DFT results

ordered Si2.75Ge0.25N4 in P1, #1, under uniaxial strain of +2% in the [001] direction, other dimensions fixed
functional: GFN1-xTB (tight binding)
energy relative to the unstrained structure: 4.191 meV per atom
axial stress under uniaxial loading (tensile positive): 5.873 GPa

ordered Ge0.125Si0.875 in Amm2, #38, uniaxial [001] strain of -0.5%
functional: Tersoff (force field)
lowest Γ-point phonon frequency excluding acoustic modes (imaginary reported as negative): 136.7 cm⁻¹

Co6Eu12Sn in Im-3, #204
functional: PBE+U
lattice parameter a: 10.46 angstrom

Li2MoO6Zr in R3, #146, external pressure of 2.5 GPa
functional: DFT (PBE)
lattice parameter a: 5.177 angstrom
cell parameter along the c axis: 13.93 angstrom
ρ: 4.575 g cm⁻³
average nearest-neighbour interatomic distance: 1.936 angstrom
shortest bond length from Zr to its first coordination sphere: 1.993 angstrom
maximum distance from Zr to its first-shell neighbors: 1.993 angstrom

PtGe2 in Pnnm, +2% biaxial strain in the (001) plane
functional: r2SCAN meta-GGA
volume per atom: 18 Å³ per atom
observed: unstrained PtGe2 (Pnnm): volume 17.39 Å³/atom (diffraction)

ClLi in I4/mmm, #139
functional: rev-vdW-DF2
volume per atom: 20 Å³ per atom
observed: ClLi (Fm-3m): volume 17.00 Å³/atom (diffraction)

hexagonal close-packed Os, +3% equibiaxial strain in (11-20)
functional: SevenNet-l3i5 (machine-learned potential)
remark: without LO-TO splitting
highest phonon wavenumber at q = 0 (without LO–TO splitting): 169 cm⁻¹

TaNiSi in Pnma
functional: DFT (PBE)
volume per atom: 14 Å³ per atom

AuCs2I6In in P4/mmm, #123
functional: PET-OMat-S (machine-learned potential)
Hill-averaged shear modulus GH: 7.66 GPa
polycrystalline Young's modulus (Hill): 20.13 GPa
elastic constant C11: 35.11 GPa
elastic constant C12: 11.43 GPa
elastic constant C13: 11.21 GPa
elastic constant C33: 25.82 GPa

HfS5Se5Sn3Ti in P3m1, #156, -0.75% equibiaxial strain in (0001)
functional: PBE0
theoretical smallest direct gap: 1.425 eV

Fe2Ni in P-3m1, #164, (0001) biaxial strain, ε∥ = -3.6%, ε⊥ = 0
functional: DFT (PBE)
theoretical E_gap: 0.0 eV

CoFe2Ni in P4/mmm, #123, uniaxial [100] strain of -0.75%
functional: rev-vdW-DF2
net spin moment: 1.7 μB per atom

ordered Sn0.5Ge0.5O2 in Pmn2_1, #31, (001) biaxial strain, ε∥ = -2.4%, ε⊥ = 0
functional: HSE06@PBE
theoretical smallest direct gap: 3.024 eV

ordered Ge0.375Si0.625 in P3m1, #156
functional: DFT (PBEsol)
lattice parameter a: 3.892 angstrom
cell parameter along the c axis: 12.85 angstrom
ρ: 3.529 g cm⁻³
average nearest-neighbour interatomic distance: 2.377 angstrom

C4TaZr3 in P-6m2, #187
functional: MACE-MPA-0 (machine-learned potential)
lowest Γ-point phonon frequency excluding acoustic modes (imaginary reported as negative): 117.5 cm⁻¹

ordered CuGa0.5Al0.5O2 in C2/m, #12
functional: DFT (PBE)
remark: without LO-TO splitting
highest phonon wavenumber at q = 0 (without LO–TO splitting): 704 cm⁻¹

MgCdZn6S8 in P-42m
functional: SevenNet-0 (machine-learned potential)
ΔHf: -0.9 eV/atom

In2Ga2AlAs5 in Imm2
functional: DFT-LDA
volume per atom: 24 Å³ per atom

KCuH3 in I4/mcm, +3% biaxial strain in the (001) plane
functional: DFT (PBE)
lattice parameter a: 6.068 angstrom
cell parameter along the c axis: 6.972 angstrom
ρ: 2.734 g cm⁻³
average nearest-neighbour interatomic distance: 1.856 angstrom
shortest bond length from H to its first coordination sphere: 1.572 angstrom
maximum distance from H to its first-shell neighbors: 1.743 angstrom

2H-CuGaO2
functional: DFT (PBEsol)
remark: without LO-TO splitting
highest phonon wavenumber at q = 0 (without LO–TO splitting): 755 cm⁻¹
observed: CuGaO2 (rhombohedral delafossite, R-3m): highest zone-centre phonon 729 cm⁻¹ (Raman spectroscopy)

Se2W, free-standing 2D crystal
functional: DFT (PBE)
in-plane ⟨Y2D⟩: 116.0 N/m

CdFe4NiO8 in R3m, #160, at the lattice parameters of MgNiFe4O8
functional: HSE06 hybrid DFT
remark: doubtful
maximum local spin moment: 4.227 μB

LaNbO6Pb2 in Pmm2, #25
functional: DFT (PBE)
volume per atom: 18 Å³ per atom

ordered AgTa0.5Nb0.5O3 in R3, #146
functional: optB88-vdW
theoretical E_gap: 2.1 eV